Calculated properties

formula; space group; case; functional; remark; highest-frequency Γ mode without LO–TO splitting [1/cm]; experiment
B2 MgSc; -; -; r2SCAN meta-GGA; without LO-TO splitting; 269; -
β-SbO2; C2/c; +3% uniaxial strain along [100]; PET-OMAD-S+D3(BJ) (machine-learned potential); without LO-TO splitting; 749; -
TiTaRu2; Fm-3m; -; r2SCAN meta-GGA; without LO-TO splitting; 223; -
Li2Sn; Fm-3m; -; GGA-PBEsol; without LO-TO splitting; 286; -
GaAl2PAs2; I-4m2; -; PBE+D3; without LO-TO splitting; 416; -
CsKO; F-43m; +0.8% biaxial strain in the (111) plane; DFT-LDA; without LO-TO splitting; 201; -
In6MoO12; R-3; -; PET-OMAD-S (machine-learned potential); without LO-TO splitting; 764; -
CuAu-ordered CuInSe2; -; -; PET-OMat-S (machine-learned potential); without LO-TO splitting; 198; CuInSe2 (I-42d): highest zone-centre phonon 212 cm⁻¹ (unpolarised far-infrared reflectivity)